Simulation summary

We ran DFT (PBE) on LiNiSi2 in Cmcm, orthorhombic and found that its lattice constant a is 3.361 Å, its lattice constant b is 17.79 Å, its lattice constant c is 3.819 Å, its density is 3.545 g/cm³ and its mean distance to the nearest neighbour is 2.417 Å. When Cs2PdC2 in P-3m1 (at 0.5 GPa) is calculated with PET-OMat-S (machine-learned potential), the lowest optical phonon at the zone centre (negative if imaginary) is 26.31 cm⁻¹. We ran PET-OMat-S (machine-learned potential) on Ir2CoNiAl4 in P4/mmm, tetragonal and found that its formation energy is -0.77 eV/atom. When ZrTaCSi in R3m, rhombohedral is calculated with revPBE, the density of states within about 0.2 eV of the Fermi level is 0.634 states/eV per atom and the mean Fermi velocity is 4.108 10⁵ m/s. When Ba0.5Sr0.5TiO3 (alloy, Pm-3m) is measured, the optical gap is 3.2 eV (film, spin-coated at 8000 rpm on Si, annealed at 850 C, Tauc plot from reflectance). We ran PBEsol+U on BaSrTi2O6 in Pm, monoclinic (remark: doubtful) and found that its theoretical band gap is 2.18 eV. We ran DFT (PBE) on CuSrH3 in Pm-3m and found that its density of states within about 0.2 eV of the Fermi level is 0.052 states/eV per atom. When RbCuAlN2 in P-4m2, tetragonal (+1% biaxial strain in the (001) plane) is calculated with HSEsol, the largest spin moment on one atom is 0.545 μB. As measured, Nb (Im-3m) has a plasma energy of 7.21 eV (from infrared Drude fit, optical) and a product of resistivity and mean free path of 3.7 10⁻¹⁶ Ω m² (the empirical constant of Goodman and Kuhn). When body-centered cubic Nb is calculated with DFT-LDA, the density of states within about 0.2 eV of the Fermi level is 1.469 states/eV per atom, the mean Fermi velocity is 5.767 10⁵ m/s, the Drude plasma energy (mean over directions) is 9.646 eV and the resistivity times mean free path, ρλ (mean over directions) is 3.766 10⁻¹⁶ Ω m². When Sn4ZrGe3 in P3m1, trigonal is calculated with GFN1-xTB (tight binding), the lowest optical phonon at the zone centre (negative if imaginary) is -43.28 cm⁻¹. When Nb3VWC5 in R3m, rhombohedral is calculated with PET-OMat-S (machine-learned potential), the lowest optical phonon at the zone centre (negative if imaginary) is 64.28 cm⁻¹. When InAl3O6 in R3, rhombohedral (-2% biaxial strain in the (0001) plane) is calculated with DFT (PBEsol), the volume is 9.2 Å³/atom. When Y2CoTiO6 in P21/c, monoclinic is calculated with r2SCAN meta-GGA, the largest spin moment on one atom is 2.560 μB. When InB5As6 in Amm2 (at 1.5 GPa) is calculated with rev-vdW-DF2, the density of states within about 0.4 eV of the Fermi level is 0.103 states/eV per atom. When vacancy-ordered double perovskite Cs2TeCl6 in Fm-3m, cubic is calculated with DFT (PBEsol), the lowest optical phonon at the zone centre (negative if imaginary) is 43.34 cm⁻¹, the mean electronic relative permittivity is 3.388, the long-wavelength refractive index (mean over directions) is 1.841 and the birefringence (extraordinary less ordinary index) is 0.000. When SrHgBi in P63/mmc is calculated with LAK, the density of states within about 0.2 eV of the Fermi level is 0.444 states/eV per atom. We ran optB88-vdW on MgIn2HfO6 in P-3m1, trigonal (+2.25% uniaxial strain along [11-20], other dimensions held) and found that its mean electron effective mass is 0.30 m_e.